[r2SCAN meta-GGA] GaLa2Te [P4/mmm, No. 123]: unit-cell parameter a = 4.535 Å, lattice parameter c = 6.403 Å, mass per unit volume = 5.991 g/cm³, average distance from each atom to its closest neighbor = 3.202 Å
[r2SCAN meta-GGA] zinc blende magnesium telluride: unit-cell parameter a = 6.460 Å, mass per unit volume = 3.742 g/cm³, average distance from each atom to its closest neighbor = 2.797 Å, minimum distance from Mg to any other atom = 2.797 Å [experiment: a = 6.42 Å (zincblende); MgTe (wurtzite, P63mc): density 3.85 g/cm³]
[r2SCAN meta-GGA] HfLiNO [P-6m2, No. 187]: unit-cell parameter a = 3.607 Å, lattice parameter c = 4.177 Å, mass per unit volume = 7.600 g/cm³, average distance from each atom to its closest neighbor = 2.083 Å
[r2SCAN meta-GGA] rock salt zinc oxide [Fm-3m, No. 225], -1.5% uniaxial strain along [111]: unit-cell parameter a = 4.259 Å, mass per unit volume = 6.999 g/cm³, average distance from each atom to its closest neighbor = 2.129 Å, shortest O–neighbor distance in the first coordination shell = 2.129 Å, longest center-to-vertex distance in the O coordination polyhedron = 2.129 Å, ⟨ε⊥⟩ = 0.442 % [experiment: unstrained ZnO (NaCl type, Fm-3m): a = 4.28 Å; unstrained ZnO (rock salt, Fm-3m): density 6.91 g/cm³]
[r²SCAN+D3(BJ)] MoHfS3Te [P3m1, No. 156], at 2 GPa: unit-cell parameter a = 3.335 Å, lattice parameter c = 12.68 Å, mass per unit volume = 6.775 g/cm³, average distance from each atom to its closest neighbor = 2.524 Å, shortest S–neighbor distance in the first coordination shell = 2.439 Å, longest center-to-vertex distance in the S coordination polyhedron = 2.459 Å
[r2SCAN meta-GGA] Zn2Cd4Se5Te [P3m1, No. 156], at 1.5 GPa: unit-cell parameter a = 4.219 Å, lattice parameter c = 21.04 Å, mass per unit volume = 5.647 g/cm³, average distance from each atom to its closest neighbor = 2.572 Å, shortest Se–neighbor distance in the first coordination shell = 2.445 Å, longest center-to-vertex distance in the Se coordination polyhedron = 2.632 Å
[r²SCAN+D3(BJ)] Mo3S4SeTe [Cm, No. 8]: unit-cell parameter a = 13.06 Å, length of lattice vector b = 3.252 Å, lattice parameter c = 9.973 Å, mass per unit volume = 5.839 g/cm³, average distance from each atom to its closest neighbor = 2.444 Å, interaxial angle β in the conventional cell = 123.3 °
[r2SCAN meta-GGA] ruthenium diselenide (RuSe2) [Pa-3, No. 205]: unit-cell parameter a = 5.971 Å, mass per unit volume = 8.081 g/cm³, average distance from each atom to its closest neighbor = 2.480 Å, mean separation ⟨d⟩ between ruthenium and its 6 closest neighbors = 2.486 Å [experiment: a = 5.92 Å (C2 (pyrite type)), density 8.25 g/cm³ (pyrite)]
[r2SCAN meta-GGA] tellurium (Te) [P3121, No. 152]: unit-cell parameter a = 4.606 Å, lattice parameter c = 5.911 Å, mass per unit volume = 5.854 g/cm³, average distance from each atom to its closest neighbor = 2.833 Å, minimum distance from Te to any other atom = 2.833 Å [experiment: a = 4.457, c = 5.927 Å (hexagonal), density 6.24 g/cm³ (hexagonal (trigonal symmetry), 298 K)]
[r2SCAN meta-GGA] ZrZnCu2Se4 [I-42m, No. 121]: unit-cell parameter a = 5.741 Å, lattice parameter c = 11.21 Å, mass per unit volume = 5.392 g/cm³, average distance from each atom to its closest neighbor = 2.446 Å, shortest Zr–neighbor distance in the first coordination shell = 2.560 Å, longest center-to-vertex distance in the Zr coordination polyhedron = 2.560 Å
[r2SCAN meta-GGA] HP3-silicon disulfide: unit-cell parameter a = 5.543 Å, lattice parameter c = 8.697 Å, mass per unit volume = 2.292 g/cm³, average distance from each atom to its closest neighbor = 2.136 Å [experiment: a = 5.42, c = 8.718 Å (X-ray diffraction); SiS2 (orthorhombic, Ibam): density 2.02 g/cm³]
[r2SCAN meta-GGA] Sr4GeTeI2 [P2/m]: unit-cell parameter a = 8.304 Å, length of lattice vector b = 4.744 Å, lattice parameter c = 8.370 Å, mass per unit volume = 4.292 g/cm³, average distance from each atom to its closest neighbor = 3.225 Å, interaxial angle β in the conventional cell = 109.2 °
[r2SCAN meta-GGA] GeSi6C [R3m]: unit-cell parameter a = 3.712 Å, lattice parameter c = 36.50 Å, mass per unit volume = 2.896 g/cm³, average distance from each atom to its closest neighbor = 2.193 Å, shortest Ge–neighbor distance in the first coordination shell = 2.230 Å, longest center-to-vertex distance in the Ge coordination polyhedron = 2.405 Å
[HSE06 hybrid DFT] CsLiCu2Br4 [I222]: unit-cell parameter a = 6.746 Å, length of lattice vector b = 8.666 Å, lattice parameter c = 9.330 Å, mass per unit volume = 3.571 g/cm³, average distance from each atom to its closest neighbor = 2.496 Å, mean separation ⟨d⟩ between copper and its 3 closest neighbors = 2.414 Å
[r2SCAN meta-GGA] Ti4N3 [Cmmm, No. 65], -1.5% uniaxial strain along [010]: unit-cell parameter a = 6.001 Å, length of lattice vector b = 8.279 Å, lattice parameter c = 3.007 Å, mass per unit volume = 5.191 g/cm³, average distance from each atom to its closest neighbor = 2.061 Å, shortest Ti–neighbor distance in the first coordination shell = 2.048 Å
[HSE06 hybrid DFT] Ga2SnTe [I-42d]: unit-cell parameter a = 6.206 Å, lattice parameter c = 12.52 Å, mass per unit volume = 5.313 g/cm³, average distance from each atom to its closest neighbor = 2.664 Å, mean separation ⟨d⟩ between tellurium and its 4 closest neighbors = 2.763 Å